{"compound": "orthorhombic In2Te2S", "space_group": "Imm2", "method": "r²SCAN+rVV10", "ΔEf [eV/atom]": -0.5}
{"compound": "Y3Mg2Pd3", "space_group": "Cmcm", "system": "(133) surface", "method": "r2SCAN", "specific surface energy [J/m²]": 1.1}
{"compound": "ferroelectric LiNbO3", "space_group": "R3c", "measured": "linear thermal expansion coefficient 10 10⁻⁶/K (273 to 673 K, mean linear coefficient)", "method": "r²SCAN+rVV10", "mean linear thermal expansion coefficient at 300 K within the full quasi-harmonic approximation (r2SCAN) [ppm/°C]": 12.6, "r²SCAN fraction of the positive part of CTE(300 K) compensated by modes with γi < 0 [%]": 0.00, "minimum eigenvalue of the thermal expansion tensor at T = 300 K calculated with r2SCAN [ppm/°C]": 5.6, "maximum directional CTE α_max (r2SCAN, 300 K) [ppm/°C]": 15.0}
{"compound": "tetragonal LaPd4As2", "space_group": "P4_2/mnm", "system": "(211) face", "method": "r2SCAN", "specific surface energy [J/m²]": 1.1}
{"compound": "B2 MnRh", "method": "r2SCAN", "bulk modulus B [GPa]": 174}
{"compound": "cementite-type tricobalt carbide", "method": "r²SCAN, from the Fermi surface", "mean plasma energy ħω_p [eV]": 3.31}
{"compound": "cubic ScNi4Zn", "space_group": "F-43m", "system": "(110) face, no spin", "method": "r2SCAN", "specific surface energy [J/m²]": 2.1}
{"compound": "rhombohedral Sc4C2S", "space_group": "R-3m", "method": "r²SCAN+rVV10", "ΔEf [eV/atom]": -1.2}
{"compound": "rhombohedral ordered GaSe0.5S0.5", "space_group": "R3m", "method": "G0W0 with spin-orbit coupling", "calculated energy band gap [eV]": 2.5}
{"compound": "laitakarite (Bi4Se3)", "system": "(0001) face", "method": "optB86b-vdW", "specific surface energy [J/m²]": 0.2}
{"compound": "Ti4AlSi7", "space_group": "Pmm2", "method": "r2SCAN", "shear modulus G [GPa]": 117, "Young's modulus E [GPa]": 273}
{"compound": "monoclinic MgSb2Se4", "space_group": "C2/m", "method": "r²SCAN+rVV10", "calculated energy band gap [eV]": 1.2}
{"compound": "orthorhombic MgB12C2", "space_group": "Imma", "system": "(100) face", "method": "band alignment in G0W0 (on r²SCAN's bands)", "IP (G0W0) [eV]": 6.02, "electron affinity χ at the G_0W_0 level [eV]": 2.85}
{"compound": "KCuPdS5", "space_group": "P21/m", "method": "HSE06", "calculated energy band gap [eV]": 1.9}
{"compound": "CaGeO3", "space_group": "C2/c", "method": "HSE06", "calculated energy band gap [eV]": 5.2}
{"compound": "SrY2O4", "space_group": "Pnma", "system": "neutral Sr vacancy", "method": "r2SCAN", "remark": "unsure", "change in total cell magnetization due to one vacancy [μ_B]": 0.00}
{"compound": "Ge3As2Se6", "space_group": "R-3m", "method": "r²SCAN+rVV10", "net magnetization [μB/atom]": 0.0}
{"compound": "orthorhombic Pd2Te", "space_group": "Cmc2_1", "method": "r2SCAN", "calculated energy band gap [eV]": 0.0}
{"compound": "calcium-ferrite-type CaGa2O4", "system": "substitutional Na impurity at the Ca site (Na_{Ca})", "method": "the study of a defect in HSE06 (with r²SCAN's lattice and size correction)", "HSE06 donor ionization energy [eV]": 3.84, "defect acceptor ionization energy EA − EV calculated with HSE06 [eV]": 1.25, "HSE06 trap depth of the deepest defect level, relative to the nearest band edge [eV]": 1.25}
{"compound": "orthorhombic Bi3O2S3", "space_group": "Cmce", "method": "r²SCAN+rVV10", "net magnetization [μB/atom]": 0.0}
{"compound": "monoclinic ordered AgGaSe0.5S1.5", "space_group": "C2", "system": "substitutional Hg impurity at the Ga site (Hg_{Ga})", "method": "the study of a defect (r²SCAN, along one configuration coordinate)", "defect luminescence FWHM at 300 K [eV]": 0.18}
{"compound": "monoclinic In(TeO3)F", "space_group": "P2_1/c", "measured": "volume 14.35 Å³/atom (293 K, diffraction)", "method": "HSE06+D3", "volume per atom [Å³ per atom]": 14}
{"compound": "cubic tetracalcium trialuminate", "space_group": "I-43m", "method": "the study of doping limits (r²SCAN, against HSE06's band edges)", "n-type Fermi-level pinning position below the conduction band edge [eV]": -0.87, "p-type pinning level E_pin − E_VBM [eV]": 1.14}
{"compound": "monoclinic ordered Sc0.25Ga0.75N", "space_group": "Cm", "method": "r²SCAN+rVV10", "volume per atom [Å³ per atom]": 12}